DFT results

GFN1-xTB (tight binding) predicts that B2NP [R3m] (-2.4% biaxial strain in the (0001) plane) (remark: without LO-TO splitting) has a highest optical phonon frequency at Γ of 978 cm^-1.

GFN1-xTB (tight binding) gives monoclinic HfSi₅N₈ [Pm, #6] (remark: without LO-TO splitting) a highest optical phonon frequency at Γ of 964 cm^-1.

PET-MAD-S 1.6+D3(BJ) (machine-learned potential) predicts that monoclinic AlB₂N₂P [Cm, #8] (remark: without LO-TO splitting) has a highest optical phonon frequency at Γ of 1404 cm^-1.

PET-OMat-S (machine-learned potential) gives Hf3Zr3N4 [Cm] (remark: without LO-TO splitting) a highest optical phonon frequency at Γ of 507 cm^-1.

EAM (force field) gives tetrataenite (FeNi) (remark: without LO-TO splitting) a highest optical phonon frequency at Γ of 512 cm^-1.

PBEsol gives zinc-blende ZnO (remark: without LO-TO splitting) a highest optical phonon frequency at Γ of 386 cm^-1. Experimentally, ZnO (P63mc) has a highest zone-centre phonon of 551.7 cm⁻¹ (single crystal, 10 K, inelastic neutron scattering).

MEAM (force field) gives rhombohedral iron palladium (FePd) [R-3m, #166] (remark: without LO-TO splitting) a highest optical phonon frequency at Γ of 172 cm^-1.

PBEsol predicts that cubic Cd₃Na₂Te₄ [P-43m, #215] (remark: without LO-TO splitting) has a highest optical phonon frequency at Γ of 228 cm^-1.

r2SCAN gives rock-salt indium monoselenide (remark: without LO-TO splitting) a highest optical phonon frequency at Γ of 92 cm^-1. As measured, InSe (gamma (layered), R3m) has a highest zone-centre phonon of 227 cm⁻¹ (Raman).

GFN1-xTB (tight binding) gives orthorhombic ordered Si₀.₅Ge₀.₅ [Ama2, #40] (uniaxially strained by -0.8% along [100]) (remark: without LO-TO splitting) a highest optical phonon frequency at Γ of 436 cm^-1. When Si0.5Ge0.5 (diamond-type random alloy, Fd-3m) is measured, the highest zone-centre phonon is 490 cm⁻¹ (film, 300 K, Raman scattering).

PET-MAD-S 1.6 (machine-learned potential) predicts that rhombohedral HfZnP₂ [R3m, #160] (remark: without LO-TO splitting) has a highest optical phonon frequency at Γ of 365 cm^-1.

GFN1-xTB (tight binding) predicts that hexagonal ordered W₀.₅Mo₀.₅SSe [P-6m2, #187] (external pressure of 4 GPa) (remark: without LO-TO splitting) has a highest optical phonon frequency at Γ of 409 cm^-1.

PBEsol gives a two-dimensional structure of gallium telluride (GaTe) (uniaxial strain ε_yy = +2%, y in-plane and ⊥ shortest lattice vector) (remark: without LO-TO splitting) a highest optical phonon frequency at Γ of 286 cm^-1.

PET-MAD-S 1.6 (machine-learned potential) gives tetragonal ordered HgS₀.₈Se₀.₂ [I-4m2, #119] (remark: without LO-TO splitting) a highest optical phonon frequency at Γ of 250 cm^-1.

PBE gives tetragonal GaInHgTe₄ [I-4, #82] (remark: without LO-TO splitting) a highest optical phonon frequency at Γ of 192 cm^-1.

GFN1-xTB (tight binding) predicts that CuPt-ordered GaP₀.₅As₀.₅ (remark: without LO-TO splitting) has a highest optical phonon frequency at Γ of 303 cm^-1.